Computed values

Task: estimate the PBEsol+U result for rhombohedral SrTiO3 [R3m] (remark: doubtful: this method may have relaxed the cell to another structure than the given one).
Answer: average volume per atom 12 A^3/atom
Measurements on SrTiO3 (Pm-3m) find a volume of 11.91 Å³/atom (diffraction).

Task: estimate the r²SCAN result for hexagonal SrAgAs [P6_3/mmc].
Answer: formation energy from the elements -0.9 eV atom⁻¹

Task: estimate the GGA-PBE result for rhombohedral ordered Ga0.4Al0.6Sb0.8As0.2 [R3m].
Answer: average volume per atom 29 A^3/atom

Task: estimate the GGA-PBEsol result for cubic RhTe2 [Pa-3].
Answer: near-Fermi-level density of states (DOS, window half-width ≈ 0.4 eV) 0.620 states/eV per atom

Task: estimate the PET-OMat-S (machine-learned potential) result for the (11-20) surface of trigonal ordered Sc0.5Ga0.5N [P3m1] (5.0 Å thick).
Answer: γ_surf 1.4 J/m2

Task: estimate the PET-OMat-S+D3(BJ) (machine-learned potential) result for a neutral Nb-on-Ta antisite in Li2TaNbO6 [R3] (40-atom cell, from the pure elements).
Answer: ΔEf 1.1 eV

Q: What does GGA-PBE give for orthorhombic MgAg3 [Imm2]?
A: The density ρ is 7.971 g/cm3, the average nearest-neighbor distance ⟨dNN⟩ is 2.907 Å, the length of lattice vector a is 3.068 Å, the b-axis lattice constant is 9.521 Å, the c is 4.962 Å and the Mg–neighbour distance averaged over the 12 closest atoms is 2.952 Å.

Task: estimate the GGA-PBE result for monoclinic Ga2S3 [Cc].
Answer: minimum interatomic distance 2.242 Å

Task: estimate the rev-vdW-DF2 result for tetragonal GeO [P4/nmm].
Answer: electron effective mass m* 0.34 m₀

Task: estimate the SevenNet-l3i5 (machine-learned potential) result for the (101) surface of tetragonal CoNiSi4 [P4/mmm] (12.3 Å thick).
Answer: γ_surf 1.1 J/m2

Q: What does GGA-PBE give for B substituting for C (site 2 of 6) in HfSi5C6 [Pm] (1 in 12)?
A: The length of lattice vector a is 5.558 Å, the b-axis lattice constant is 3.174 Å, the c is 7.890 Å, the doped-site bond distance d_avg, averaged over the 4 nearest neighbours is 1.999 Å and the relative change in volume per atom is 1.888 %.

Task: estimate the GGA-PBE result for the (001) surface of cotunnite-type BaF2 (4.0 Å thick).
Answer: average nearest-neighbor distance ⟨dNN⟩ 2.550 Å, separation of the film's two opposite outermost atomic planes 2.439 Å and minimum interatomic distance 2.542 Å

Q: What does rSCAN give for the (010) surface of orthorhombic Al3AsSb2 [Imm2] (19.1 Å thick)?
A: The electron affinity is 4.3 eV.

Task: estimate the LDA result for a neutral Al-on-In antisite in InAlN2 [Pmn21] (32-atom cell, from the pure elements).
Answer: ΔEf -3.1 eV

Q: What does GGA-PBEsol give for the (010) surface of orthorhombic TiPtSi2 [Pmn2_1] (16.4 Å thick)?
A: The near-Fermi-level density of states (DOS, window half-width ≈ 0.2 eV) is 0.509 states/eV per atom.

Q: What does GGA-PBEsol give for the (100) surface of monoclinic ordered Sc0.4In0.4Al0.2N [C2/m] (9.1 Å thick)?
A: The γ_surf is 2.6 J/m2.